{"formula": "Al6P5As", "sg": "C222", "case": "at 1 GPa", "xc": "PET-OMAD-S (machine-learned potential)", "average lattice thermal conductivity at 300 K [W m-1 K-1]": 38.39, "average lattice thermal conductivity of the isotopically pure crystal at 300 K [W m-1 K-1]": 38.39}
{"formula": "hexagonal LuCuO2", "sg": "P6_3/mmc", "case": "(10-10)-plane biaxial strain: -1.5%", "xc": "DD-RSH-CAM", "calculated Eg (direct) [eV]": 5.171}
{"formula": "zinc-blende CdSe", "sg": "F-43m", "case": "(110)-plane biaxial strain: -3%", "xc": "DFT-LDA", "average volume per atom [Å³ per atom]": 27, "expt.": "unstrained CdSe (P63mc): volume = 28.05 Å³/atom (diffraction)"}
{"formula": "cubic Ta2WCo", "sg": "Fm-3m", "xc": "HSE", "formation energy per atom [eV/atom]": -0.2}
{"formula": "monoclinic Zn6S5O", "sg": "Pm", "xc": "r²SCAN", "formation energy per atom [eV/atom]": -1.0}
{"formula": "trigonal CaMoAsO6", "sg": "P312", "xc": "MGGAC", "calculated VBM–CBM gap [eV]": 0.6}
{"formula": "Cd4Se2STe", "sg": "Cmmm", "xc": "DFT-LDA", "compression modulus [GPa]": 73}
{"formula": "Li2CrOF5", "sg": "Cm", "xc": "revPBE0", "maximum local spin moment [Bohr magnetons]": 1.066}
{"formula": "monoclinic CsRbMg3SiAs4", "sg": "P2", "xc": "GGA-PBEsol", "formation energy per atom [eV/atom]": -0.6}
{"formula": "ZrTaRu2", "sg": "P4/mmm", "xc": "SevenNet-0 (machine-learned potential)", "remark": "without LO-TO splitting", "maximum zone-center phonon frequency (no LO-TO splitting) [cm^-1]": 158}
{"formula": "rhombohedral BaSrSTe", "sg": "R3m", "xc": "PET-MAD-S 1.6 (machine-learned potential)", "remark": "without LO-TO splitting", "maximum zone-center phonon frequency (no LO-TO splitting) [cm^-1]": 187}
{"formula": "In2AlGaS4", "sg": "Cm", "xc": "GGA-PBEsol", "compression modulus [GPa]": 35}
{"formula": "orthorhombic W4Mo", "sg": "Fmmm", "case": "[010] axis strained by +2.4%, remaining dimensions unchanged", "xc": "EAM (force field)", "ΔE vs. the undeformed cell [meV/atom]": 13.76, "uniaxial stress σ (positive in tension) [GPa]": 11.33}
{"formula": "rhombohedral Ca2Ni3As", "sg": "R-3m", "xc": "SevenNet-l3i5 (machine-learned potential)", "remark": "without LO-TO splitting", "maximum zone-center phonon frequency (no LO-TO splitting) [cm^-1]": 245}
{"formula": "tetragonal Sc3InN4", "sg": "I4/mmm", "case": "uniaxially strained by -2% along [001]", "xc": "HSE", "calculated VBM–CBM gap [eV]": 1.7}
{"formula": "rhombohedral Mg2Cd3Se5", "sg": "R-3m", "xc": "DFT-LDA", "calculated VBM–CBM gap [eV]": 0.0}
{"formula": "hexagonal Ta2NbB6", "sg": "P6/mmm", "xc": "r²SCAN", "a-axis lattice constant [Å]": 5.359, "length of lattice vector c [Å]": 3.312, "density ρ [g/cm³]": 10.48, "average distance from each atom to its closest neighbor [Å]": 1.997}
{"formula": "RbHgBiBrCl5", "sg": "P1", "xc": "r²SCAN", "electron effective mass m* [m₀]": 1.09}
{"formula": "monoclinic Cr2CP2", "sg": "C2/m", "case": "lattice fixed to that of V2CP2", "xc": "rVV10", "density of electronic states g(E) within roughly 0.2 eV on either side of the Fermi level [states/eV per atom]": 0.899}
{"formula": "trigonal SrInAs", "sg": "P3m1", "xc": "GGA-PBEsol", "calculated Eg (direct) [eV]": 0.829}
{"formula": "CsHI2", "sg": "I4/mcm", "xc": "GGA-PBEsol", "remark": "without LO-TO splitting", "maximum zone-center phonon frequency (no LO-TO splitting) [cm^-1]": 903}
{"formula": "tetragonal Co2CuSi2", "sg": "P4/mbm", "xc": "r²SCAN", "average volume per atom [Å³ per atom]": 11}
{"formula": "rhombohedral BaB2PbO6", "sg": "R-3", "xc": "r²SCAN", "formation energy per atom [eV/atom]": -2.3}
{"formula": "tetragonal CdAgCu", "sg": "I4mm", "xc": "PET-OMAD-S (machine-learned potential)", "remark": "doubtful: it relaxed to a cell whose proportions differ from the given one's by over 8%; without LO-TO splitting", "maximum zone-center phonon frequency (no LO-TO splitting) [cm^-1]": 171}
{"formula": "monoclinic NaSr2LaSe4", "sg": "P2/m", "xc": "HSE", "average volume per atom [Å³ per atom]": 30}
{"formula": "anti-CdI2-type Ti2O", "case": "uniaxially strained by -1% along [1-100]", "xc": "HSE", "remark": "without LO-TO splitting", "maximum zone-center phonon frequency (no LO-TO splitting) [cm^-1]": 508}
{"formula": "rhombohedral In4GaP2As3", "sg": "R3m", "xc": "GGA-PBEsol", "compression modulus [GPa]": 62}
{"formula": "monoclinic Ba4Zn2Bi3P", "sg": "Cm", "xc": "GGA-PBEsol", "compression modulus [GPa]": 34}
{"formula": "SiSe2", "sg": "I-42d", "xc": "r²SCAN", "formation energy per atom [eV/atom]": -0.5, "expt.": "SiSe2 (phase not stated): formation enthalpy = -177.6 kJ/mol, or -0.6136 eV/atom (single crystal, 298.15 K, fluorine combustion calorimetry)"}
{"formula": "tetragonal Zn2SSe", "sg": "P-4m2", "case": "(001)-plane biaxial strain: +0.8%", "xc": "GGA-PBEsol", "lowest zone-center optical phonon frequency (negative if imaginary) [cm^-1]": 61.85, "mean electronic dielectric constant ε∞": 6.757, "isotropically averaged refractive index n(λ → ∞)": 2.599, "ne − no": -0.021}
{"formula": "rhombohedral CsErS2", "sg": "R-3m", "xc": "r2SCAN0", "maximum local spin moment [Bohr magnetons]": 2.955}
{"formula": "rhombohedral Zn5S3SeTe", "sg": "R3m", "case": "(10-10)-plane biaxial strain: +3%", "xc": "GGA-PBEsol", "remark": "without LO-TO splitting", "maximum zone-center phonon frequency (no LO-TO splitting) [cm^-1]": 312}